DFT results

According to optB86b-vdW, Al4 B1 P5 (R3m) (remark: doubtful: it includes the strain energy of another functional's geometry) has a formation energy of -0.45 eV per atom. According to PBEsol+D3(BJ), α-nitrogen (N) has a calculated band gap of 7.42 eV. Experiment gives N2 (Pa-3) an optical gap of 8.5 eV (film, 6 K, VUV absorption). According to GGA-PBEsol, Al6 As7 B1 (R3m) has a mean atomic volume of 21.6 Å^3/atom. At the HLE17 level, InAlS3 (R3c) shows a CBM effective mass of 0.17 m0.